Simulation summary

1. Na8Pd9Pb3 (R-3m): DFT-r2SCAN calculated band gap 0.00 eV
2. half-Heusler ZrCoSb: DFT-r2SCAN calculated band gap 1.22 eV
3. Pb5Bi2O8 (P4mm): DFT-HSE06 calculated band gap 1.84 eV
4. RaBa2Cl6 (Immm): DFT-HSE06 calculated band gap 6.76 eV
5. VBrOF6 (P-1): DFT-HSE06 calculated band gap 4.40 eV
6. monoclinic SrBiO3: DFT-HSE06 calculated band gap 1.39 eV
7. spinel HgCr2Se4: DFT-PBE calculated band gap 0.00 eV [measured: band gap = 0.3 eV (20 K, ARPES)]
8. LaMgAuSb2 (P3m1): PBE0 calculated band gap 1.04 eV
9. Pb2BeO3 (R32): DFT-HSE06 calculated band gap 3.55 eV
10. matlockite-type SrBrF (P4/nmm): DFT-HSE06 calculated band gap 6.39 eV
11. CaCo4O5 (Pnnm): r2SCAN+U calculated band gap 1.53 eV
12. CsSnF3 (R3m): GW (G0W0@r2SCAN) calculated band gap 5.90 eV
13. ZrMnAs (Pnma): DFT-r2SCAN calculated band gap 0.00 eV
14. BaGd2PtO5 (P4/mbm): DFT-HSE06 calculated band gap 3.96 eV
15. RbNbO(AsO4)Cl (P4/nmm): DFT-r2SCAN calculated band gap 3.75 eV
16. KFe2F7 (Cmc21): r2SCAN+U calculated band gap 3.46 eV
17. K2O (I4/m): DFT-HSE06 calculated band gap 1.12 eV
18. CdAlSbTe (R3m): DFT-HSE06 calculated band gap 1.78 eV
19. Li5CrMn3P4 (Cm): DFT-r2SCAN calculated band gap 0.69 eV
20. Sr6N3H2Br (P-3m1): r2SCANh calculated band gap 2.83 eV
21. MoAl2 (P6222): DFT-r2SCAN calculated band gap 0.00 eV [measured: MoAl2 (phase not stated): band gap = 0 eV (metallic, no gap)]
22. AlTaO4 (P21/c): DFT-HSE06 calculated band gap 4.01 eV
23. HfB2O5 (Pnnm): DD-r2SCANH with spin-orbit coupling calculated band gap 6.85 eV
24. NaAl(CO3)(OH)2 (Imma): DFT-HSE06 calculated band gap 7.17 eV
25. CrOsO4 (P-421m): r2SCAN+U calculated band gap 0.00 eV
26. CaLu2O4 (Fd-3m): DFT-HSE06 calculated band gap 5.44 eV
27. Th3P4-type La3Se4: DFT-r2SCAN calculated band gap 0.00 eV [measured: band gap = 0 eV (a metal, no gap)]
28. AgGaCl5 (P-1): r2SCAN+rVV10 calculated band gap 0.64 eV
29. Rb2Pd3S4 (Fmmm): an optimally tuned hybrid with spin-orbit coupling calculated band gap 2.44 eV
30. RbAuO2 (Cmcm): DFT-HSE06 calculated band gap 3.30 eV
31. LiErS2 (P-3m1): DFT-HSE06 (remark: 4f levels left out) calculated band gap 2.75 eV
32. HfW2O8 (P2/c): r2SCANh calculated band gap 4.66 eV